With r²SCAN, we obtain for Ni12 Ta3 Ti1 (P4/mmm, tetragonal) a shear modulus of 103 GPa and a tensile modulus of 270 GPa. Calculations on AcOBr (P4/nmm) with r²SCAN+rVV10 yield an average volume per atom of 23.0 Å³ per atom. In the lab, it shows a volume of 22.62 Å³/atom (diffraction). Calculations on Ba4 O1 Sn2 (P21/m, monoclinic) with r²SCAN+rVV10 yield a calculated density of 4.97 g/cc, an E_compound − E_competing phases of 110 meV per atom, a cohesive energy of 4.00 eV atom⁻¹ and a Fermi-level density of states of 0.15 per eV per atom. Calculations on La2 Pa1 (I4/mmm, tetragonal) with r²SCAN+rVV10 yield an average volume per atom of 30.8 Å³ per atom. With r²SCAN, we obtain for Nd4 Se5 Te1 (I-4, tetragonal) a bulk modulus of 58 GPa. Calculations on ReO3-type uranium trioxide with r²SCAN yield a calculated VBM–CBM gap of 1.84 eV. When it is measured, the band gap is 2.17 eV (experimental value quoted from Idriss). Calculations on Y2Cu2O2(OH)SeS (R-3m) with r²SCAN+D4 yield a Fermi-level density of states of 0.24 per eV per atom. Calculations on H_{i} in Li7 N24 Zr16 (Pmmm, orthorhombic) with r²SCAN yield a H binding energy (one added atom) of 1.60 eV, a relaxation volume Ω_rel of an interstitial hydrogen atom of 2.1 Å^3 and a M_tot(host cell + one H atom) − M_tot(host cell) of 0.00 μB. Calculations on Ag3 O4 Si1 (P-43n, cubic) with r²SCAN yield a calculated density of 6.59 g/cc, an E_compound − E_competing phases of 35 meV per atom, a cohesive energy of 4.28 eV atom⁻¹ and a Fermi-level density of states of 0.44 per eV per atom. Calculations on Sn6SiO8 (F-43m) with r²SCAN yield a shear modulus of 22 GPa and a tensile modulus of 56 GPa. With r²SCAN, we obtain for Hf4Os7Ge6 (Im-3m) an E_form of -0.49 eV atom⁻¹. Calculations on Mo1 S3 Se11 V6 (R3, rhombohedral) with r²SCAN+rVV10 yield a shear modulus of 26 GPa and a tensile modulus of 64 GPa. Calculations on F18 Ga3 K4 Li3 Tl2 (P-3m1, trigonal) with r²SCAN yield a shear modulus of 25 GPa and a tensile modulus of 65 GPa. Calculations on Ag4Au2Ga3Al3O12 (C2/m) with HSE yield a calculated smallest direct gap of 2.39 eV, a calculated E_g (with SOC) of 2.34 eV, a calculated density of 7.83 g/cc and an E_compound − E_competing phases of 3 meV per atom. Calculations on Al2 Au6 Cu1 (Fmmm, orthorhombic) with r²SCAN yield a magnetic moment per atom of 0.00 μB/atom. With r²SCANh, we obtain for Al6 In4 Ir1 O18 Tl1 (P-31m, trigonal) a calculated VBM–CBM gap of 1.78 eV. Calculations on Ge4 Hf1 O10 (C2/m, monoclinic) with r²SCAN yield an average volume per atom of 10.6 Å³ per atom. With GGA-PBEsol, we obtain for NaCuO2 (C2/m) a magnetic moment per atom of 0.00 μB/atom. Calculations on Ac2 P1 S1 (R-3m, rhombohedral) with r²SCAN yield a calculated density of 7.17 g/cc, an E_compound − E_competing phases of -8 meV per atom, a cohesive energy of 5.44 eV atom⁻¹ and a Fermi-level density of states of 0.34 per eV per atom. Calculations on thorium disulfide (ThS2) (P-3m1, trigonal) (element: S) with r²SCAN+D4 yield an E_f(V_S) at the surface of 5.16 eV. With r²SCAN, we obtain for Pd2 Sc1 Zr2 (I4/mmm, tetragonal) a shear modulus of 43.2 GPa and a tensile modulus of 116 GPa. Calculations on the (001) C1 Hf23 N16 O23 U1 surface (Pm, monoclinic) with r²SCAN yield a surface energy of 1.25 J/m^2. With r²SCAN, we obtain for Al2 Ni1 Se1 (R-3m, rhombohedral) an average volume per atom of 18.0 Å³ per atom. With r²SCAN0, we obtain for Al1 B6 Gd1 Na1 O18 Sr4 Y1 (P1, triclinic) (remark: the magnetic order is undecided) a magnetic moment per atom of 0.22 μB/atom. With r²SCAN+rVV10, we obtain for Au1 Cs3 I2 (P4/mmm, tetragonal) a calculated VBM–CBM gap of 2.79 eV. Calculations on As1 O4 V1 (P-1, triclinic) with r²SCAN yield a magnetic moment per atom of 0.00 μB/atom. Calculations on Al1 Be1 Cu7 Lu7 Pt16 (Imm2, orthorhombic) with r²SCAN yield an average volume per atom of 15.7 Å³ per atom. Calculations on niobium disulfide (NbS2) (P-62c, hexagonal) with r²SCAN+rVV10 (remark: the magnetic order is undecided) yield a maximum local magnetic moment of 0.46 μB, a saturation magnetization of 0.16 T, a magnitude of the spin polarisation of the Fermi-level density of states of 76 % and an E(lowest non-FM order) − E(FM) of 0.0 meV per magnetic atom. Calculations on Ca4 O19 Ta6 (I23, cubic) with r²SCAN yield a calculated density of 6.49 g/cc, an E_compound − E_competing phases of 116 meV per atom and a cohesive energy of 6.96 eV atom⁻¹. With HSEsol, we obtain for Cd16 In1 N1 Te31 Zn15 (Cm, monoclinic) a calculated density of 5.88 g/cc and an E_compound − E_competing phases of 33 meV per atom. Calculations on the (001) Mg2 Pt3 Ti2 surface (I4/mmm, tetragonal) with GGA-PBEsol yield an electron work function of 2.81 eV. Calculations on Ba1 Ca1 Cs1 H3 S1 (P4/nmm, tetragonal) with HSEsol yield a calculated VBM–CBM gap of 3.62 eV.